PBEsol predicts that CrWB2 (space group Amm2) (biaxially strained by +2.4% in the (100) plane) has a volume of 9.6 Å3/atom.

r²SCAN gives AlB3N3P (space group P3m1) a calculated bandgap of 0.00 eV.

PBE predicts that Nb2Se5 (space group I4/mmm) has a volume of 40.3 Å3/atom.

PBEsol gives AgMn4O8 (space group R-3m) (+2.4% uniaxial strain along [11-20], other dimensions held) a mean distance to the closest neighbouring atom of 1.950 Å, a smallest first-neighbour distance of silver of 2.457 Å and a longest Ag–neighbour distance in the first coordination sphere of 2.488 Å.

PBE gives PbLaSn2O6 (space group R32) a formation energy from the elements of -1.86 eV/atom.

r²SCAN gives In3P2As (space group I-4m2) a calculated direct band gap of 0.682 eV.

r²SCAN+D3(BJ) gives Ca3Ga2O5Cl2 (space group I4/mmm) a conduction-band effective mass of 0.42 m0.

PBE predicts that orthorhombic ZnGeN2 (space group Pna2_1) (remark: without LO-TO splitting) has a highest-frequency Γ mode without LO–TO splitting of 737 cm^-1. In the lab, it shows a highest zone-centre phonon of 785.9 cm⁻¹ (single crystal, polarized micro-Raman).

LDA gives ordered PtCoSi0.5Ge1.5 (space group Pm) a D(E) averaged from about 0.2 eV below to about 0.2 eV above EF of 0.223 states/eV per atom.

PBEsol predicts that ZrWC2 (space group P-6m2) (biaxially strained by +2% in the (0001) plane, cell otherwise fixed) has a mean distance to the closest neighbouring atom of 2.257 Å, a smallest first-neighbour distance of zirconium of 2.389 Å and a longest Zr–neighbour distance in the first coordination sphere of 2.389 Å.

RPBE gives In3ScO6 (space group R3) a calculated bandgap of 2.08 eV.

PET-OMat-S+D3(BJ) (machine-learned potential) predicts that ordered In0.5Ga0.5S0.25Se0.75 (space group P3m1) has a lowest zone-center optical phonon frequency (negative if imaginary) of 18.89 cm^-1.

HSE06 gives Au2ZnSnSe4 (space group I-42m) a calculated bandgap of 0.00 eV.

PBEsol+D3(BJ) gives ordered In0.5Ga0.25Al0.25N (space group Cm) a calculated bandgap of 0.65 eV.

vdW-DF-C09 gives β-H2NiO2 an elastic constant C44 of 51.83 GPa, a maximum spin magnetic moment on a single atom of 1.581 μB and a VRH Poisson's ratio of 0.260. As measured, it has an ordered moment of 2 μB (beta, brucite type, powder, for Ni, neutron diffraction).

PBE predicts that ordered Hf0.4Zr0.6O2 (space group I4/mmm) (remark: doubtful: it includes the strain energy of another functional's geometry) has a formation energy from the elements of -3.42 eV/atom.

HSE06@PBE gives Ga2AlAs3 (space group Imm2) (biaxially strained by +2% in the (001) plane, cell otherwise fixed) a calculated bandgap of 1.31 eV.

PBEsol gives ordered Pd2Si0.5Ge0.5 (space group P-6m2) (under 6 GPa) a calculated bandgap of 0.00 eV.

PBEsol+D3(BJ) gives MgCuSbBr (space group P4/mmm) a D(E) averaged from about 0.2 eV below to about 0.2 eV above EF of 0.606 states/eV per atom and a mean carrier speed at the Fermi energy of 4.417 10⁵ m/s.

PBE0@PBE predicts that AlBN2 (space group R3m) (biaxially strained by -1% in the (0001) plane) has a calculated direct band gap of 5.986 eV.

r²SCAN gives CaGaGeH (space group P3m1) (+1% biaxial strain in the (0001) plane) a calculated bandgap of 0.67 eV.

PBE gives B1 TaC a DOS at EF of 0.328 states/eV per atom and a mean carrier speed at the Fermi energy of 9.517 10⁵ m/s.

PBEsol gives gamma-PtBi2 an a-axis length of 6.568 Å, a lattice constant c of 6.155 Å, a ρ_calc of 13.28 g/cc and a mean distance to the closest neighbouring atom of 2.787 Å. Experiment gives it a = 6.571, c = 6.171 Å (trigonal layered, noncentrosymmetric P31m, single crystal, single-crystal X-ray diffraction). Experiment gives PtBi2 (pyrite, Pa-3) a density of 13.526 g/cm³ (298 K).

PBE predicts that Fe6GeSi (space group P4/mmm) (+2% biaxial strain in the (001) plane) has an a-axis length of 3.690 Å, a lattice constant c of 6.986 Å, a ρ_calc of 7.608 g/cc, a mean distance to the closest neighbouring atom of 2.527 Å, a smallest first-neighbour distance of iron of 2.513 Å and a longest Fe–neighbour distance in the first coordination sphere of 2.609 Å.

HSE03 predicts that ordered Hf0.25Zr0.75O2 (space group C2/m) has a calculated bandgap of 4.93 eV.

SevenNet-l3i5 (machine-learned potential) gives double perovskite Ca3WO6 a volume of 13.4 Å3/atom. Experiment gives Ca3WO6 (P21/c) a volume of 12.91 Å³/atom (diffraction).

CHGNet 0.3.0+D3(BJ) (machine-learned potential) predicts that ZrMoO5 (space group Pm) has a lowest zone-center optical phonon frequency (negative if imaginary) of -169.5 cm^-1.

PBE predicts that Cs2HgTe2 (space group Pbam) (on the lattice of Cs2HgSe2) (remark: doubtful) has a hole eff. mass (directional harmonic avg.) of 1.297 m0.

PBE gives SrCaNCl (space group R3m) (biaxially strained by +1.2% in the (0001) plane) a volume of 21.7 Å3/atom.

r²SCAN+D3(BJ) gives GeS2 (space group P42/nmc) a lowest zone-center optical phonon frequency (negative if imaginary) of 45.83 cm^-1.

PBE predicts that Ge3Hf3N8 (space group P-6) has a conduction-band effective mass of 0.33 m0.

r²SCAN+D3(BJ)-ATM predicts that ordered In0.5Ga0.5Se (space group R3m) has a formation energy from the elements of -0.65 eV/atom.